DFT results

monoclinic zirconium chloride ZrCl4 [P2/c] by PBE+D3(BJ) → lattice constant a 6.326 Å, b 7.407 Å, lattice parameter c 6.208 Å, calculated density 2.808 g/cm³, mean nearest-neighbor separation 2.395 Å, lattice parameter β (conventional cell) 108.7 deg [measured: a = 6.361, b = 7.407, c = 6.256 Å (X-ray diffraction, on the paper's own axes), density 2.8 g/cm³ (specific gravity)]
Pd4Cu5Sn3 [P3m1], on the lattice of Ni4Cu5Sn3 by DFT (PBEsol) → calculated energy gap 0.00 eV
rhombohedral scandium indium nitride Sc4InN5 [R-3m], (10-10) plane strained biaxially by +1.5% by DFT (PBE) (remark: doubtful: the result may have an error that comes from the set-up or the analysis) → conduction-band effective mass 0.37 m0
cubic Zr-Ni compound ZrNi3 [Pm-3m] by DFT (PBEsol) → arithmetic mean of the Voigt and Reuss shear moduli 72.12 GPa, Young's modulus (Voigt–Reuss–Hill average) 192.2 GPa, elastic constant C11 276.2 GPa, elastic constant C12 149.3 GPa, elastic constant C44 78.56 GPa, isotropic Poisson ratio (VRH) 0.333
beta-Sn3N4 [P63/m], +0.75% uniaxial strain along [0001] by r2SCAN meta-GGA → average volume per atom 16.7 Å³/atom
trigonal scandium yttrium oxide ScYO3 [P3m1] by r2SCAN meta-GGA → average volume per atom 12.4 Å³/atom
BaHCl [P63/mmc], on the lattice of SrHCl by HSE03 → calculated energy gap 3.82 eV
α-B [R-3m], +3.6% shear strain between [1-100] and [0001] by WC → conduction-band effective mass 0.67 m0 [measured: unstrained B (β-rhombohedral, R-3m): electron mass 4.5 m_e]
tetragonal lanthanum manganese scandium oxide La2MnScO6 [P4/mmm], at 3 gigapascals by DFT (PBEsol) → average volume per atom 12.0 Å³/atom
rhombohedral La-Ni compound LaNi3 [R-3m], +2% [1-100] uniaxial strain, lateral dimensions fixed by PET-OMat-S (machine-learned potential) → strain energy per atom 3.050 meV atom⁻¹, stress along the uniaxial loading direction (positive for tension) 3.125 GPa
rhombohedral indium antimonide InSb [R-3m], using the AlSb cell parameters by DFT (PBEsol) (remark: doubtful: the k-mesh, or the interpolation on it, may be too coarse) → mean nearest-neighbor separation 3.103 Å, mean In-site bond distance (CN = 12) 3.163 Å
Ga4Sb3P [P-43m], on the lattice of In4Sb3P by HSE06 hybrid DFT → calculated energy gap 0.00 eV